crystal; space group; case; functional; remark; result; measured
rock-salt zirconium(III) nitride; -; -2.25% biaxial strain in the (001) plane; DFT (PBEsol); -; cell volume per atom 11.4 Å3/atom; unstrained ZrN (Fm-3m): volume 11.99 Å³/atom (diffraction)
ZrS; P4/nmm; +6.75% shear strain between [100] and [001]; DFT (PBEsol); -; bulk resistivity at room temperature 36.4 μΩ-cm; -
matlockite (PbFCl); P4/nmm, #129; -; r2SCAN meta-GGA; doubtful; hole eff. mass (directional harmonic avg.) 1.492 m0; -
ordered AlP0.5As0.5; P3m1, #156; -2.4% biaxial strain in the (11-20) plane; DFT (PBEsol); -; calculated E_g^dir 1.636 eV; -